Computed values

Rb2Al2BiAsH2 (Pm, No. 6) was studied in HSE06, where its theoretical minimum direct band gap equals 1.871 eV.
Within PET-OMat-S (machine-learned potential), PtAuSb2 (P-3m1, No. 164) is found to have an incompressibility of 90 GPa.
Within MACE-MPA-0 (machine-learned potential), CoIn2Ni9 (P4/mmm, No. 123) (remark: without LO-TO splitting) is found to have a maximum zone-center phonon frequency (no LO-TO splitting) of 251 cm⁻¹.
Ti6Sb2O (C2/m, No. 12) was studied in PBEsol+DMFT, where its maximum long-time d-shell magnetic moment in the paramagnetic phase equals 0.252 Bohr magnetons, its largest instantaneous d-shell magnetic moment equals 1.702 Bohr magnetons and its effective mass enhancement equals 1.313.
Within HSE06, ZrNbSi4C6 (Pmm2, No. 25) is found to have an electronic DOS in a window of about ±0.4 eV centered on the Fermi energy of 0.135 states/eV per atom.
Within HSE06, Pt4In3Sn (I4/mmm, No. 139) is found to have a ΔHf of -0.5 eV per atom.
Within PET-MAD-S 1.6 (machine-learned potential), RaAs2O6 (P-31m, No. 162) (under uniaxial strain of +0.8% in the [1-100] direction) is found to have a cell volume per atom of 14 A^3/atom.
Within PET-OMat-S+D3(BJ) (machine-learned potential), SnC (tin monocarbide) (R3m, No. 160) is found to have a ΔHf of 0.7 eV per atom.
Within r²SCAN+D3(BJ), LiScO2 (R-3m) (remark: without LO-TO splitting) is found to have a maximum zone-center phonon frequency (no LO-TO splitting) of 832 cm⁻¹.
Within HSE06, ordered ZrAuAl0.25Ga0.75 (P-43m, No. 215) is found to have a cell volume per atom of 20 A^3/atom.
Within SevenNet-l3i5 (machine-learned potential), Ag3SCl2 (Immm, No. 71) (remark: doubtful: it relaxed to a cell whose proportions differ from the given one's by over 8%) is found to have an incompressibility of 43 GPa.
Within HSE06+D3, C10H18 (P21/c, No. 14) (external pressure of 2 GPa) is found to have an a-axis lattice constant of 4.952 Å, a b-axis lattice constant of 9.928 Å, a unit cell dimension c of 8.833 Å, a crystal density of 1.259 g cm⁻³, a mean NN distance of 1.094 Å and a minimum distance from H to its nearest neighbors of 1.089 Å. In the lab, C10H18 (P21/c) shows a = 5.264 Å (100 K, synchrotron powder X-ray diffraction, on the paper's own axes).
Within r²SCAN+D3(BJ), C6F4I2 (P21/c, No. 14) (under biaxial strain of +2% in the (001) plane) is found to have a me* of 0.78 m_0.
TiMoCo6 (P-6m2) (at 4 GPa) was studied in r2SCAN, where its change in cell volume equals -1.455 %.
V5W3Pd4 (Imm2, No. 44) was studied in HISS, where its theoretical VBM–CBM gap equals 0.0 eV.
CuNbO3 (C2/m, No. 12) (under uniaxial strain of +0.5% in the [001] direction) was studied in PBEsol, where its strain energy per atom equals -0.056 meV atom⁻¹ and its uniaxial normal stress (compression negative) equals 0.379 GPa.